Calculated properties

At the GW (G₀W₀@PBE) level, BiMg2Rb2Sb in No. 99 (-1% axial strain in the [001] direction) shows a computed lowest direct bandgap of 1.066 eV. At the HSE06 level, Al4S2SeTe in No. 156 shows a computed lowest direct bandgap of 1.931 eV. According to HSE06, an ultrathin sheet of S4SnZr (in-plane uniaxial ε = +2%, ⊥ shortest lattice translation, other dimensions kept constant) has a computed lowest direct bandgap of 1.707 eV. At the PBEsol level, CsI6PtRb in No. 216 shows a computed lowest direct bandgap of 0.336 eV. According to PW91, MgO4Zn3 in No. 8 has a computed lowest direct bandgap of 1.429 eV. Experiment gives MgO4Zn3 (alloy, P63mc) a band gap of 3.83 eV (film, optical absorption). At the PBE0@PBE level, AlAs4Ga2In in No. 8 shows a computed lowest direct bandgap of 1.411 eV. At the PBEsol level, cubic BAs in F-43m (-0.8% biaxial strain in the (001) plane) shows a computed lowest direct bandgap of 3.209 eV. Measurements on unstrained BAs (zinc blende, F-43m) find a smallest direct gap of 4.12 eV (300 K, spectroscopic ellipsometry). According to HSE06, Pb2HfSnO6 in Pmm2 has a computed lowest direct bandgap of 3.979 eV. At the TPSS level, LiNRu in No. 186 (+0.8% (0001) biaxial strain) shows a computed lowest direct bandgap of 0.947 eV. At the PBEsol level, β-N4Si3 ((10-10)-plane biaxial strain: -2.25%, cell clamped out of plane) shows a computed lowest direct bandgap of 4.663 eV. As measured, unstrained N4Si3 (cubic spinel, Fd-3m) has a band gap of 4.8 eV (powder, soft X-ray absorption and emission spectroscopy). According to r2SCAN, Ruddlesden-Popper Ba2O4Sn has a computed lowest direct bandgap of 3.735 eV. At the r2SCAN+rVV10 level, PtS2 in No. 164 (remark: doubtful: the gap is so narrow that the bands may be crossed or inverted) shows a computed lowest direct bandgap of 0.816 eV.